DFT results

At the r²SCAN+rVV10 level, CoMn2O5(OH) (Pmn21) shows a bulk modulus of 220 GPa. At the r²SCAN+rVV10 level, V2TcO6Cl2 (P-3m1) shows a density of 3.42 g/cm³ and a cohesive energy of 5.35 eV/atom. According to DFT-r2SCAN, MgCa2Li (Fm-3m) has a formation energy of -0.04 eV/atom. At the DFT-PBE level, PtNdSi (I4_1md) shows a formation energy of -1.13 eV/atom. According to r²SCAN+U, W4Na3O13 (I4/mmm) (NM calculation) has a volume of 12.1 Å³/atom. At the DFT-r2SCAN level, NaMgPdH6 (F-43m) shows a magnetic moment of 0.00 μB/atom. At the DFT-HSE06 level, CdNaRbSe2 (P3m1) shows a calculated least direct gap of 1.61 eV. According to DFT-r2SCAN, W2LiBO8 (Pnn2) has a density of 5.94 g/cm³, an energy above competing phases of 34 meV/atom and a cohesive energy of 6.24 eV/atom. At the DFT-r2SCAN level, Co4MgLi (F-43m) shows a density of 5.73 g/cm³, a cohesive energy of 3.60 eV/atom and a states at Fermi level of 0.658 per eV per atom. According to r²SCAN+D4, P2H4I3Cl (P1) has a formation energy of -0.17 eV/atom. At the DFT-r2SCAN level, Zr4GeSb7 (Pm) shows a formation energy of -0.64 eV/atom. According to r²SCAN+U, GaAl2CrO6 (R3) has a volume of 9.1 Å³/atom. According to vdW-DF-cx, Ag2BaSnS4 (I222) has a formation energy of -0.81 eV/atom. According to r²SCAN+U, TcMnI3Br3 (P3) has a volume of 35.2 Å³/atom. At the r²SCAN+U level, V2In2O7 (C2) shows a formation energy of -2.08 eV/atom. At the HSEsol level, BeK4P2 (R-3m) shows a volume of 31.3 Å³/atom. Experiment gives it a volume of 32.36 Å³/atom (diffraction).